Compound & Space group & expt. & Functional & Remark & Highest Γ-point phonon frequency [cm⁻¹] \\
\hline
Bi$_4$Ir$_6$O$_{19}$ & No. 197 & - & r²SCAN & without LO-TO splitting & 750 \\
kesterite Cu2ZnSnSe4 & I-4 & highest zone-centre phonon 236 cm⁻¹ (powder, Raman) & r²SCAN & without LO-TO splitting & 225 \\
Mg2B24C & P-4n2 & - & r²SCAN & without LO-TO splitting & 1121 \\
MgNi$_2$TeO$_6$ & No. 14 & - & r²SCAN+U & without LO-TO splitting & 761 \\
BaCu2SiSe3S & P1 & - & r²SCAN+rVV10 & without LO-TO splitting & 501 \\
YAM & No. 14 & - & r²SCAN & without LO-TO splitting & 910 \\
Mg2Mn3CrS8 & C2/m & - & r²SCAN & without LO-TO splitting & 378 \\
NaNbO$_2$ & No. 194 & - & r²SCAN & without LO-TO splitting & 698 \\
Sr$_4$Fe$_2$WMoO$_{12}$ & No. 2 & - & r²SCAN+U & without LO-TO splitting & 834 \\
BaYCuS$_3$ & No. 63 & - & r²SCAN & without LO-TO splitting & 318 \\
triclinic copper tungstate & - & highest zone-centre phonon 905.9 cm⁻¹ (single crystal, Raman scattering) & r²SCAN & without LO-TO splitting & 895 \\
ZrAs2O7 & C2/c & - & r²SCAN & without LO-TO splitting & 1017 \\
FeZrCl6 & C2/c & - & r²SCAN+U+rVV10 & has imaginary modes; without LO-TO splitting & 357 \\
2H-AgGaO2 & P63/mmc & AgGaO2 (3-layer polytype, R-3m): highest zone-centre phonon 674 cm⁻¹ (powder, Raman) & r²SCAN & without LO-TO splitting & 699 \\
D019 MoRh3 & P63/mmc & - & r²SCAN & without LO-TO splitting & 238 \\
BaAlIrO6 & P312 & - & r²SCAN & without LO-TO splitting & 754 \\